Simulation summary

RuS2 (P-3m1)
functional: DFT-r2SCAN
remark: doubtful: it includes the strain energy of another functional's geometry
ΔE relative to the pyrite structure: 400.0 meV atom⁻¹

Ti3VC2N2 (R3m), -4.5% biaxial strain in the (0001) plane
functional: DFT-r2SCAN
mean atomic volume: 9.0 Å3/atom

TmEu₂Sn₅ (Cmcm)
functional: PBE+U
lattice parameter a: 10.38 angstrom
b: 8.340 angstrom
c-axis length: 10.48 angstrom

4H-SiC (P63mc), started as P63mc
functional: DFT-r2SCAN
mean atomic volume: 10.3 Å3/atom
measured: SiC (R3m): volume = 10.35 Å³/atom (diffraction)

α-Si₃N₄, -2% biaxial strain in the (0001) plane
functional: HSE06@PBE
calculated electronic band gap: 6.47 eV
measured: unstrained Si3N4 (P31c): optical gap = 5.6 eV (powder, diffuse reflectance edge)

ScAlN₂ (Cm)
functional: DFT-PBEsol
density: 3.432 g/cm3
mean nearest-neighbour distance: 1.937 angstrom
lattice parameter a: 11.59 angstrom
b: 3.314 angstrom
c-axis length: 7.675 angstrom
cell angle beta (conventional cell): 100.0 °

Cd₂HgSTe₂ (Imm2), +1.6% uniaxial strain along [001], other dimensions held
functional: DFT-r2SCAN
strain energy per atom: 1.108 meV atom⁻¹
axial stress under uniaxial loading (tensile positive): 0.850 GPa

Cu (I4/mmm), at 9 GPa
functional: DFT (LDA)
mean atomic volume: 10.7 Å3/atom
measured: Cu (Fm-3m) at ambient pressure: volume = 11.50 Å³/atom (diffraction)

beta-GaSe, -0.75% biaxial strain in the (0001) plane
functional: PBE+D3(BJ)
lattice parameter a: 3.748 angstrom
c-axis length: 16.03 angstrom
density: 5.065 g/cm3
mean nearest-neighbour distance: 2.462 angstrom
minimum distance from Ga to its nearest neighbors: 2.450 angstrom
longest Ga bond length in the first coordination shell: 2.474 angstrom
measured: unstrained GaSe (hexagonal, P63/mmc): density = 5.03 g/cm³; unstrained GaSe (β, P63/mmc): a = 3.759, c = 16.04 Å

Fe₂OSe (R-3m)
functional: DFT (LDA)
remark: not the ground state
net magnetization: 1.50 μ_B/atom

Y₅Pd₂Bi (I4/mcm)
functional: DFT-PBEsol
mean atomic volume: 25.3 Å3/atom

InB₆P₂Sb₅ (R3m)
functional: MACE-MPA-0 (machine-learned potential)
mean atomic volume: 18.7 Å3/atom